sodium indate in I-42d by r2SCAN+D3(BJ) (remark: doubtful: it relaxed to a cell whose proportions differ from the given one's by over 8%; without LO-TO splitting) => highest-frequency Γ mode without LO–TO splitting 614 cm⁻¹
4H-metallic silver, ε_[11-20] = -1.2%, uniaxial by DFT-HSE06 => calculated bandgap energy 0.00 eV [experimental value: unstrained Ag (phase not stated): band gap = 0 eV (a metal, no gap)]
MgZn2Se3 in Pmn21 by PET-MAD-S 1.6 (machine-learned potential) => wavenumber of the lowest-lying optical phonon at the Brillouin zone centre (negative if imaginary) 44.37 cm⁻¹, orientation-averaged phonon thermal conductivity at room temperature 13.26 W m-1 K-1, Tr(κL)/3 at room temperature with zero isotopic mass variance 13.99 W m-1 K-1 [experimental value: MgZn2Se3 (alloy, P63mc): thermal conductivity = 2.287 W/(m K) (295 K, photopyroelectric calorimetry)]
Au3AgZn4 in R-3m, 5 GPa by PBEsol+D3(BJ) => electronic density of states near the Fermi level (within about 0.2 eV) 0.236 states/eV per atom
BaAuAlGe2 in I4mm by DFT-PBEsol => mean atomic volume 22.1 Å³/atom
PtPb2 in Fm-3m by LDA+SOC => C44 13.59 GPa, Voigt-Reuss-Hill Poisson ratio ν_VRH 0.403, polycrystalline longitudinal sound velocity 2.914 km/s, polycrystalline shear wave velocity 1.177 km/s, Debye temperature from elastic constants 137.0 K
CsGaPH in P3m1 by DFT (LDA) => electron effective mass 0.14 mₑ
Hf5In in P-62m by DFT-r2SCAN => mean atomic volume 22.0 Å³/atom
FeRh2In in R-3m, (0001) plane strained biaxially by +2%, remaining dimensions unchanged by DFT-PBEsol (remark: not the ground state) => net magnetization 0.00 μB per atom
V2NiSi2 in Immm by RPA@r2SCAN => formation energy from the elements -0.46 eV per atom
Cs3KRb2Au3Br3 in Cm, same cell size and shape as Cs3KRb2Au3Cl3 by DFT-r2SCAN => calculated lowest direct bandgap 3.200 eV
Au2HgSiS4 in I-42m by MS1 => formation energy from the elements -0.10 eV per atom